How well do first-principles methods describe Na4Fe2O5 (P21/c)?

Volume. Calculations give 13.37 Å³/atom with r2SCAN+U. Measurements give 13.62 Å³/atom (diffraction).